HSE06 gives TaTi3V6W2 in No. 166 (R-3m-ordered, unlike-pair fraction 12%) a calculated energy gap of 0.00 eV. PBEsol predicts that Mn5Au7 in No. 12 has a calculated energy gap of 0.00 eV. GW (G0W0 from PBEsol) gives Hf4SnS7Se3 in No. 156 a calculated energy gap of 1.24 eV. HSE06 predicts that Zn3Al4Ga in No. 166 (shear strain of +3.6% between the [1-100] and [11-20] directions) has a calculated energy gap of 0.00 eV. r2SCAN predicts that AuAsTe in No. 15 has a calculated energy gap of 0.56 eV. HSE06 gives Y2Ag5Si2 in No. 123 a calculated energy gap of 0.00 eV. HSE06 predicts that SnSi3O8 in Cmmm has a calculated energy gap of 5.36 eV. HISS+SOC predicts that SnSe in P21/m (-3% uniaxial strain along [100]) has a calculated energy gap of 0.77 eV. In the lab, unstrained SnSe (Pnma) shows a band gap of 0.9 eV (indirect). HSE06 gives Zr4Au4AlGa3 in P-43m (+3% uniaxial strain along [001], other dimensions held) a calculated energy gap of 0.85 eV. HSE06 gives ZnMg4S2Se3 in I-4m2 a calculated energy gap of 3.63 eV. HSE06 predicts that Ta6WMo5 in No. 71 has a calculated energy gap of 0.00 eV. LDA gives Cs2Rb2Mg4Sb3As in No. 107 (cell parameters taken from Cs2K2Mg4Sb3As) a calculated energy gap of 0.88 eV. LDA predicts that W2GaC in No. 166 has a calculated energy gap of 0.00 eV. GW (G0W0 from r²SCAN) predicts that La6BiSbO6 in No. 8 has a calculated energy gap of 1.48 eV. PBEsol gives Zr8Cr in I4/mmm a calculated energy gap of 0.00 eV. PBEsol predicts that Nb5Se4 in I4/m (+0.75% shear strain between [001] and [100]) has a calculated energy gap of 0.00 eV. In the lab, unstrained Nb5Se4 (I4/m) shows a band gap of 0 eV (a metal, no gap). LDA gives HIrS2 in Pmn21 a calculated energy gap of 0.53 eV. vdW-DF3-opt2 gives GePb8C3 in No. 156 (+1% (0001) biaxial strain) a calculated energy gap of 0.00 eV. rSCAN gives SiGe7 in No. 115 (at a pressure of 3 GPa) a calculated energy gap of 0.61 eV. rev-vdW-DF2 predicts that CTe2 in R-3c (at 1 GPa) has a calculated energy gap of 0.85 eV. HSE06 gives La3In2Ga in No. 164 (-0.8% (11-20) biaxial strain) a calculated energy gap of 0.00 eV. r²SCAN-L predicts that Ga3Ge2 in No. 166 (cell parameters taken from Ga3Sn2) has a calculated energy gap of 0.00 eV. mBEEF predicts that Al6Te2S in No. 12 has a calculated energy gap of 0.00 eV. RS-DDH predicts that C20H12F2N4O4 in No. 15 (+1% (100) biaxial strain) has a calculated energy gap of 3.68 eV. r2SCAN predicts that La4Al3Cd in No. 12 has a calculated energy gap of 0.00 eV. PBEsol+DMFT predicts that Sc3RuGa2Zn3 in No. 189 has a calculated energy gap of 0.00 eV. HSE06 predicts that AgSn2InTe4 in No. 10 has a calculated energy gap of 0.00 eV. HSE03 gives RuFeCoGa in No. 216 a calculated energy gap of 0.00 eV. CAM-B3LYP gives Si2GeC3 in No. 8 (Cm-ordered, unlike-pair fraction 50%) (remark: doubtful: the k-mesh, or the interpolation on it, may be too coarse) a calculated energy gap of 8.16 eV. HSE03 gives In12C2P3N in No. 1 a calculated energy gap of 0.00 eV. HSE06 gives Ti2V2Cu3 in No. 156 a calculated energy gap of 0.00 eV. r²SCAN-L predicts that TaNi6Si in P4/mmm has a calculated energy gap of 0.00 eV.